Formula	Symmetry	Case	Theory	Result	lab value
Nb3ICl7	P3m1	-	HSE	max abs(m) in Nb atomic spheres 0.17 μ_B	-
RhCu5Zn2	Pbam	-	r²SCAN	ρλ product along the least favorable axis 19.4 ×10⁻¹⁶ Ω m²	-
Ba5Bi5O13	C2	-	r²SCAN	atomic volume 18.3 Å3/atom	-
LaPdAgSn2	P4/nmm	tin-119 Mössbauer spectra	r²SCAN	mean IS (vs. CaSnO3 or SnO2) 1.79 mm/s	-
Sr5(AsO4)3Cl apatite	-	-	r²SCAN	nearest-neighbour As–O distance 1.69 Å; nearest-neighbour Sr–O distance 2.45 Å; nearest-neighbour Sr–Cl distance 3.15 Å	-
Ta2NbSe2S4	Cm	-	r²SCAN+rVV10	elastic constant C46 2.7 GPa	-
Mo2Rh3Ir3	Pm	-	r²SCAN	ρλ product along the least favorable axis 10.5 ×10⁻¹⁶ Ω m²	-
MnHfTe4	P2/m	-	r²SCAN+rVV10	total DOS at the Fermi energy calculated with SOC 0.43 per eV per atom	-
Ca6VO8	I4/mmm	-	r²SCAN+U	calculated band gap 1.11 eV	-
MgBr2·H2O	Pnma	-	r²SCAN+rVV10 shifted to the HSE06 gap	RI at 589 nm (along a) 1.78; refractive index for 589 nm light polarised parallel to the b-axis 1.76; nc(589 nm) 1.76	-
LiRh	P-6m2	-	r²SCAN	imaginary dielectric function ε2 (interband only) at 0.5 eV 14; imaginary dielectric function ε2 (interband only) at 0.75 eV 12; imaginary dielectric function ε2 (interband only) at 1 eV 16; imaginary dielectric function ε2 (interband only) at 1.25 eV 19; imaginary dielectric function ε2 (interband only) at 1.5 eV 16; imaginary dielectric function ε2 (interband only) at 2 eV 11	-
Na2MgIrO4	P2/m	-	r²SCAN	imaginary dielectric function ε2 (interband only) at 0.5 eV 6.8; imaginary dielectric function ε2 (interband only) at 0.75 eV 1.2; imaginary dielectric function ε2 (interband only) at 1 eV 0.23; imaginary dielectric function ε2 (interband only) at 1.25 eV 0.08; imaginary dielectric function ε2 (interband only) at 1.5 eV 0.03; imaginary dielectric function ε2 (interband only) at 2 eV 0.33	-
Tl2CeS2Br2	I4/mmm	-	r²SCAN+rVV10 shifted to the HSE06 gap	long-wavelength refractive index 2.44; high-frequency dielectric constant 5.94; index of refraction n for 589 nm light 2.69; long-wavelength birefringence 0.184; birefringence Δn at 589 nm 0.055; photon energy hν at the 1 per micron onset of direct absorption 1.68 eV	-
LiRuF4	P2_1/c	-	r²SCAN	Ru atomic magnetic moment μ(Ru) 0.63 μ_B	-
NiTe6O13	R-3	-	r²SCAN+U	occupation n_2p per O atom 5.0; normalized first moment of the occupied O 2p projected density of states about the VBM -2.99 eV	-
Zr2CoIrBi2	Pm	-	r²SCAN	n-type DOS effective mass 2.5 m_e; Nc at 300 K 1e+20 per cm³; energy separation to the next conduction band 0.22 eV; hole effective mass mh* 0.82 m_e; valence-band density-of-states effective mass 1.3 m_e; effective valence band density of states (300 K) 3.8e+19 per cm³	-
BaMgSn3	I-4m2	-	r²SCAN	DOS at the Fermi level 0.25 per eV per atom	-
ZrNb5	Cmmm	-	r²SCAN	B0 151 GPa	-
Pd2Zn3Al2	C2/m	-	r²SCAN	nearest-neighbour Zn–Zn distance 2.61 Å; nearest-neighbour Pd–Al distance 2.64 Å	-
YNi3ZnAl	P2/m	-	r²SCAN	bare Drude plasma energy 4.88 eV; unscreened plasma energy (minimum over polarisation directions) 4.42 eV; lowest-energy plasmon 14.41 eV; −Re(ε)/Im(ε) at a wavelength of 633 nm 0.44; percentage of solar radiation absorbed by an opaque slab 35 %; visible light transmittance of a 10 nm film 30 %	-
BiIrS2	R-3m	-	r²SCAN	bare Drude plasma energy 4.64 eV; unscreened plasma energy (minimum over polarisation directions) 0.49 eV; lowest-energy plasmon 20.06 eV; percentage of solar radiation absorbed by an opaque slab 51 %; visible light transmittance of a 10 nm film 32 %; width of the hyperbolic frequency range 0.95 eV	-
SrCaSi	P4/nmm	-	r²SCAN	bulk/shear modulus ratio 1.52; longitudinal sound velocity 5.02 km s⁻¹; sound velocity vT (shear mode) 2.97 km s⁻¹; mean sound speed 3.29 km s⁻¹; Debye temperature θD 304 K; theoretical minimum κL 0.59 W/(m K)	-
La6GeS3Cl2	C2/m	-	r²SCAN+rVV10	nearest-neighbour La–S distance 2.87 Å; nearest-neighbour La–Ge distance 3.00 Å; nearest-neighbour La–Cl distance 3.06 Å	-
Y3RuZn	Fmmm	-	r²SCAN	optical reflectivity R at 450 nm 50 %; optical reflectivity R at 550 nm 52 %; optical reflectivity R at 633 nm 53 %; optical reflectivity R at 650 nm 53 %	-
KGdSiTe4	P2_1	-	r²SCAN+rVV10	energy above the ground-state hull 10 meV atom⁻¹; E_coh 3.83 eV atom⁻¹; density 5.07 g/cc; formation energy E_f calculated with spin–orbit coupling (SOC) -0.956 eV atom⁻¹	-
C9H10AgNO2	P2_1	-	r²SCAN+rVV10	n-type DOS effective mass 4.9 m_e; Nc at 300 K 2.7e+20 per cm³; energy separation to the next conduction band 0.02 eV; hole effective mass mh* 3.4 m_e; valence-band density-of-states effective mass 4.3 m_e; effective valence band density of states (300 K) 2.2e+20 per cm³	-
Y2WMoC3	Cm	-	r²SCAN	mean Bader effective charge QB of Y 1.73 e; mean Bader effective charge QB of W 1.01 e; mean Bader effective charge QB of Mo 0.86 e; mean Bader effective charge QB of C -1.77 e	-
La4Pd12Si	Im-3m	-	r²SCAN	occupation n_3p per Si atom 2.9; occupied Si 3p band centre relative to EF -3.91 eV	-
CaGeO3	P-1	-	r²SCAN	atomic volume 13.5 Å3/atom	volume 14.31 Å³/atom (diffraction)
CaAg3Ge2	Immm	-	r²SCAN	bare plasma frequency ωpl 4.19 eV; root mean square (RMS) electron velocity on the Fermi surface 5.98 ×10⁵ m/s; resistivity–mean free path product (ρλ) 17.8 ×10⁻¹⁶ Ω m²; plasma frequency along the direction where it is lowest 3.50 eV; maximum Drude plasma frequency 4.83 eV; product of bulk resistivity and mean free path (ρ0λ) along the optimal axis 13.4 ×10⁻¹⁶ Ω m²	-
ZnPt(CN)4	P4_2/mcm	-	r²SCAN	average QTAIM atomic volume of Zn 11.6 Å3; average QTAIM atomic volume of Pt 25.7 Å3; average QTAIM atomic volume of C 12.2 Å3; average QTAIM atomic volume of N 23.1 Å3	-
LaCuSn	P6_3/mmc	-	r²SCAN	La-site Vzz -1.54 ×10²¹ V/m²; La quadrupolar asymmetry parameter ηQ 0.00; La quadrupolar coupling constant CQ (absolute value) 7.69 MHz; La NQR frequency ν_NQR (highest line) 1.65 MHz; Cu-site Vzz 6.79 ×10²¹ V/m²; Cu quadrupolar asymmetry parameter ηQ 0.00	-